Calculated properties

1. GaCuBr4 in C2/m, no. 12, uniaxial [010] strain of -1%: SevenNet-l3i5+D3(BJ) (machine-learned potential) V/N 25.0 Å³/atom
2. Sc2YLaO6 in Pm, no. 6, at 3 GPa: SevenNet-l3i5 (machine-learned potential) V/N 13.5 Å³/atom
3. omega-WB2: PET-MAD-S 1.6 (machine-learned potential) V/N 9.1 Å³/atom [measured: volume 8.91 Å³/atom (diffraction)]
4. NdAuPb in P63mc: DFT (PBEsol) V/N 25.4 Å³/atom
5. Ge3Si7 in Imm2, +1.6% biaxial strain in the (001) plane: PET-MAD-S 1.6 (machine-learned potential) V/N 21.3 Å³/atom
6. AlSc2N3 in P-3m1, no. 164: r2SCAN meta-GGA V/N 10.3 Å³/atom
7. Co3Ta in R-3m, no. 166, (0001) biaxial strain, ε = -1.2%: DFT (PBEsol) V/N 11.3 Å³/atom [measured: unstrained Co3Ta (R-3m): volume 12.21 Å³/atom (diffraction)]
8. zinc-blende InAs in F-43m, no. 216, uniaxial [001] strain of -1%: GFN1-xTB (tight binding) V/N 28.1 Å³/atom [measured: unstrained InAs (F-43m): volume 27.79 Å³/atom (diffraction)]